Crystal	Symmetry	System	observed	Functional	Result
Fe3Al2Sn	P-3m1	-	-	WC	volume per atom 12.6 Å³ per atom
Ti2NbMoN4	P-6m2	-	-	PET-OMAD-S (machine-learned potential)	bulk modulus 293 GPa
HPbOI	C2/m	-	-	DFT-HSE06	theoretical bandgap energy 3.01 eV
tetragonal SiS2	I-42d	-	volume 21.34 Å³/atom (diffraction)	DFT (LDA)	volume per atom 20.8 Å³ per atom
LiBeP	P4/nmm	+0.75% uniaxial strain along [001]	-	mBJ	hole conductivity effective mass (directional harmonic mean) 0.408 mₑ
TaAs	I41md	[001], [110] shear strain component = +3%	-	vdW-DF2	strain energy 3.569 meV atom⁻¹; τ 2.046 GPa
Zn2SnGeN4	I-4	-	-	PET-MAD-S 1.6 (machine-learned potential)	isotropic shear modulus μ (Hill approximation) 83.80 GPa; VRH Young's modulus 214.3 GPa; elastic stiffness coefficient c11 221.1 GPa; elastic stiffness coefficient c12 126.6 GPa; elastic stiffness coefficient c13 131.6 GPa; elastic stiffness coefficient c33 229.1 GPa
SrMgAgSi2	I-4m2	-	-	HISS+SOC	theoretical bandgap energy 0.00 eV
Heusler Rh2CuSn	-	-	-	DFT-r2SCAN	density of states within about 0.2 eV of the Fermi energy 0.383 states/eV per atom; Fermi-surface average of vF 5.415 10⁵ m/s; isotropic shear modulus μ (Hill approximation) 72.84 GPa; VRH Young's modulus 194.8 GPa; elastic stiffness coefficient c11 252.7 GPa; elastic stiffness coefficient c12 172.7 GPa
Nb5Ta	C2/m	-	-	DFT (LDA)	theoretical bandgap energy 0.00 eV
LaLuS3	Cmcm	-	-	DFT-r2SCAN	average electron effective mass 0.54 mₑ
CdSbAs	P3m1	-	-	DFT-r2SCAN	volume per atom 25.0 Å³ per atom